Computed values

We ran SevenNet-0 (machine-learned potential) on L12 Ni3Pd [Pm-3m] and found that its volume is 12.1 Å³/atom. When Bi3 Sb1 Y4 [Cmmm] is calculated with PBEsol (remark: without LO-TO splitting), the top optical phonon is 172 cm-1. We ran TASK on Mg2CdO3 [P4/nmm] and found that its theoretical band gap is 2.06 eV. We ran r2SCAN on F1 N2 Rb2 [C2/m] and found that its lattice constant a is 7.322 Å, its lattice constant b is 3.997 Å, its lattice constant c is 7.943 Å, its density is 3.364 g/cm³, its mean distance to the nearest neighbour is 2.154 Å and its mean distance from Rb to its 8 nearest neighbours is 2.978 Å. We ran MACE-MPA-0 (machine-learned potential) on Co1 Fe1 Ge2 Sc1 [I-4m2] ((001) in-plane biaxial strain of -2.25%, no out-of-plane cell relaxation) (remark: without LO-TO splitting) and found that its top optical phonon is 296 cm-1. We ran PBEsol on ordered LaAl₀.₇₅Ga₀.₂₅O₃ [P-1] and found that its lowest optical phonon at the zone centre (negative if imaginary) is 14.68 cm⁻¹, its mean electronic relative permittivity is 4.831 and its long-wavelength refractive index (mean over directions) is 2.198. We ran PBEsol on O6 Sc1 Sr2 Ta1 [P4/mmm] and found that its volume is 13.2 Å³/atom. We ran PBEsol on Ga1 Ni1 Pt1 Sc1 [P-6m2] and found that its energy of formation is -0.82 eV/atom. When Ru1 Ti3 [Immm] (+1% (001) biaxial strain) is calculated with PET-MAD-S 1.6 (machine-learned potential) (remark: without LO-TO splitting), the top optical phonon is 277 cm-1. When MgTlO6I [P312] is calculated with LDA (remark: doubtful), the mean electronic relative permittivity is 5.332 and the long-wavelength refractive index (mean over directions) is 2.309. We ran PBEsol+DMFT on V1 Zn3 [Cmcm] and found that its largest lasting moment of a d shell in the paramagnet is 1.123 μB, its largest instantaneous moment of a d shell is 2.268 μB and its mass enhancement of the quasiparticles is 2.174. When Cs1 O2 Tl1 [R-3m] (-2.25% (0001) biaxial strain) is calculated with r2SCAN, the energy relative to the unstrained cell is 11.11 meV/atom and the mean in-plane stress, positive in tension is -4.491 GPa. When ordered In₀.₇₅Ga₀.₂₅P₀.₅Sb₀.₅ [C2] is calculated with r2SCAN (remark: without LO-TO splitting), the top optical phonon is 331 cm-1. When Al1 Ni5 [Cmmm] (-4.5% uniaxial deformation along [001]) is calculated with AM05, the density of states within about 0.2 eV of the Fermi level is 1.180 states/eV per atom, the spin polarisation near the Fermi level is -41.82 % and the largest spin moment on one atom is 0.285 μB. We ran MACE-MPA-0 (machine-learned potential) on ordered MgS₀.₂Te₀.₈ [I-4m2] (remark: without LO-TO splitting) and found that its top optical phonon is 293 cm-1. As measured, BaSnO3 (Pm-3m) has a volume of 13.87 Å³/atom (diffraction). When cubic perovskite BaSnO₃ is calculated with rev-vdW-DF2, the volume is 14.3 Å³/atom.